First-principles data

Task: estimate the revPBE result for zinc-blende MnS.
Answer: zone-center TO phonon frequency 269 1/cm

Task: estimate the AM05 result for hP12-WB2.
Answer: elastic stiffness constant C33 741 GPa, elastic stiffness constant C44 248 GPa and elastic stiffness constant C66 234 GPa

Q: What does vdW-DF3-opt2 give for orthorhombic SrB4O7 (space group Pmn2_1, No. 31)?
A: The lattice parameter along the a axis is 10.718 Å, the length of lattice vector b is 4.432 Å and the c lattice constant is 4.243 Å.
Experimentally, it has a = 10.724, b = 4.447, c = 4.239 Å (diffraction, on the paper's own axes).

Q: What does r2SCAN0 give for tetragonal lead manganese oxide (Pb2MnO4) (space group P-42_1c, No. 114)?
A: The calculated smallest direct gap is 3.58 eV.